Simulation summary

1. pyroxmangite (MnSiO₃): r2SCAN+U cell volume per atom 11.6 Å³ per atom [observed: volume = 11.60 Å³/atom (diffraction)]
2. orthorhombic Li₂Co(CO₃)₂ in Fdd2, no. 43: r2SCAN meta-GGA cell volume per atom 10.8 Å³ per atom
3. cubic CoPt₃ in Pm-3m, no. 221, (221) surface: r2SCAN meta-GGA surface energy γ 1.97 J m-2
4. tetragonal Fe₃Pd₁₃ in P4/mmm, no. 123, (001) surface: r2SCAN meta-GGA surface energy γ 1.68 J m-2
5. monoclinic Tl₃S₂ in P2₁/m, no. 11, (001) surface: r2SCAN+rVV10 surface energy γ 0.28 J m-2
6. hexagonal K₂S₂ in P-62m, no. 189: AFQMC on cohesion (against r2SCAN+rVV10) cohesive energy correction ΔE_coh from AFQMC -0.06 eV/atom
7. tetragonal VMo₂O₆ in P4₂/mnm, no. 136: r2SCANh largest local moment 1.42 μB, saturation magnetisation μ_0M_s 0.37 T
8. FeAlSi in I4mm: r2SCAN meta-GGA (remark: the magnetic order is undecided) magnetization M 0.00 Bohr magnetons per atom